Simulation summary

At the r2SCAN+rVV10 level, sodium selenide (Na2Se2) in #194 shows a crystallographic density Dx of 3.43 g cm⁻³, a ΔE vs. competing phases of -12 meV atom⁻¹ and an energy of cohesion of 2.90 eV atom⁻¹. Measurements on Na2Se2 (P63/mmc) find a density of 3.35 g/cm³ (Li2O2 type).

According to PBEsol against the same mixture, Cr2Li2Si2O11 in #1 (compare: mixture) has an E(compound) − E(competing-phase mixture) in PBEsol of 11 meV atom⁻¹.

According to HSEsol, rubidium lead antimonide (RbPbSb) in #186 has a magnetic moment of 0.00 μ_B/atom.

According to HSE06, sodium terbium sulfide (NaTbS2) in #166 (remark: 4f levels left out) has a theoretical VBM–CBM gap of 3.05 eV.

At the HSE06 level, sodium cadmium oxide (Na2CdO2) in #15 shows an enthalpy of formation of -1.18 eV atom⁻¹.

According to r2SCAN+rVV10, KFeCl3 in Pnma has a maximum on-site magnetic moment of 3.49 Bohr magnetons, a μ0M of 0.00 T and a FM stabilisation energy against the most favourable competing order of -1 meV per magnetic atom. When it is measured, the ordered moment is 4.1 μB (for Fe, 4.2 K, neutron powder diffraction).

According to r2SCAN+U, lanthanum manganese oxide (LaMnO3) in #14 has a theoretical minimum direct band gap of 0.24 eV.

According to r2SCAN, cerium osmium boride (CeOs5B4) in #10 has an enthalpy of formation of -0.27 eV atom⁻¹.

According to r2SCAN, KB3H8 in #63 has a crystallographic density Dx of 1.14 g cm⁻³, a ΔE vs. competing phases of 56 meV atom⁻¹ and an energy of cohesion of 3.43 eV atom⁻¹.

According to r2SCAN+U+rVV10, thallium titanium chloride (TlTiCl3) in #63 has an enthalpy of formation of -1.60 eV atom⁻¹.

According to HSE06, silver lutetium copper telluride (AgLu2CuTe4) in #160 has a theoretical minimum direct band gap of 2.04 eV, a crystallographic density Dx of 7.14 g cm⁻³ and a ΔE vs. competing phases of 3 meV atom⁻¹.

At the PBE level, silver fluoride (AgF4) in #166 shows a maximum on-site magnetic moment of 0.08 Bohr magnetons, a μ0M of 0.03 T, a Fermi-level spin polarization magnitude of 71 % and a FM stabilisation energy against the most favourable competing order of 3 meV per magnetic atom.

At the PBE level, MgH2P2O5 in Fdd2 shows a crystallographic density Dx of 1.19 g cm⁻³, a ΔE vs. competing phases of 32 meV atom⁻¹ and an energy of cohesion of 4.68 eV atom⁻¹.

According to HSE06, CsGeSi4B in #40 has a theoretical VBM–CBM gap of 0.00 eV.

According to a test of r2SCAN+U+rVV10's magnetic order (no splitting calculated), MnGeO4 in #109 has a HSE06 mean altermagnetic band splitting of 0.000 eV.

According to r2SCAN+rVV10, cubic double perovskite BiNaRb2F6 has a B0 of 43 GPa.

According to r2SCAN, titanium iron aluminum carbide (Ti2Fe2AlC3) in #194 has an enthalpy of formation of -0.44 eV atom⁻¹.

At the r2SCAN level, antiperovskite Ni3CdC in Pm-3m shows a rigidity modulus of 63 GPa and a modulus of elasticity of 172 GPa.

According to r2SCAN, Rh4CuGa3 intermetallic in #229 has an enthalpy of formation of -0.61 eV atom⁻¹.

According to the RPA on formation and cohesion (on PBEsol's orbitals), strontium gold arsenide (Sr2AuAs) in #11 has a cohesive energy in the random-phase approximation of 3.32 eV atom⁻¹.

At the r2SCAN level, potassium silver copper fluoride (K2AgCuF6) in #123 (remark: the magnetic order is undecided) shows a maximum on-site magnetic moment of 0.94 Bohr magnetons, a μ0M of 0.09 T, a Fermi-level spin polarization magnitude of 5 % and a FM stabilisation energy against the most favourable competing order of 2 meV per magnetic atom.

According to r2SCAN, potassium iridium oxide (K2IrO4) in #139 has a volume of 14.4 Å³ per atom.

At the r2SCAN level, NiPd3 intermetallic in #166 shows a crystallographic density Dx of 11.13 g cm⁻³, an energy of cohesion of 4.26 eV atom⁻¹ and a DOS at EF of 0.61 per eV per atom.

At the PBE level, uranium manganese phosphide (UMn2P2) in #62 shows a crystallographic density Dx of 8.88 g cm⁻³, a ΔE vs. competing phases of 127 meV atom⁻¹, an energy of cohesion of 4.88 eV atom⁻¹ and a DOS at EF of 1.25 per eV per atom.

At the Slack's formula on r2SCAN's elastic constants level, tetragonal GeO2 shows a Slack-model lattice thermal conductivity κL at 300 K of 44.2 W/(m K). When GeO2 (P42/mnm) is measured, the thermal conductivity is 52.9 W/(m K) (film, 1100 nm, along c, 300 K, time-domain thermoreflectance).

At the r2SCAN level, sodium copper iron oxide (Na2CuFe2O6) in #1 shows a crystallographic density Dx of 4.36 g cm⁻³, a ΔE vs. competing phases of 69 meV atom⁻¹ and an energy of cohesion of 4.35 eV atom⁻¹.

At the r2SCAN level, potassium copper oxide (K4CuO4) in #87 shows a theoretical VBM–CBM gap of 0.53 eV.

At the HSE06 level, barium gallium selenide (BaGa2Se4) in #66 shows a theoretical minimum direct band gap of 2.96 eV.

At the r2SCAN level, europium palladium arsenide (EuPdAs) in #194 shows a B0 of 80 GPa.

At the HSE06 level, PbThF6 in P-6m2 shows a magnetic moment of 0.00 μ_B/atom.

At the r2SCAN level, Cu3ZnO6H6Cl2 in #166 shows a crystallographic density Dx of 3.77 g cm⁻³, a ΔE vs. competing phases of -8 meV atom⁻¹ and an energy of cohesion of 3.63 eV atom⁻¹.

According to r2SCAN, magnesium iron chromium oxide (Mg3Fe9Cr4O24) in #1 has a volume of 10.6 Å³ per atom.